1. CaCu5 (P6/mmm): PBEsol (remark: doubtful) resistivity from phonons at 300 K (along c) 3.967 μΩ cm
2. rock-salt ScS (Fm-3m), +1.6% uniaxial strain along [001]: r²SCAN resistivity from phonons at 300 K (along c) 48.29 μΩ cm, electron-phonon coupling constant λ 1.075, electrons' mean free path at 300 K 2.253 nm [experiment: unstrained ScS (Fm-3m): resistivity = 20 μΩ cm (300 K); unstrained ScS (rocksalt, Fm-3m): electron–phonon coupling constant = 0.61 (ceramic, by McMillan's formula, specific heat with McMillan formula)]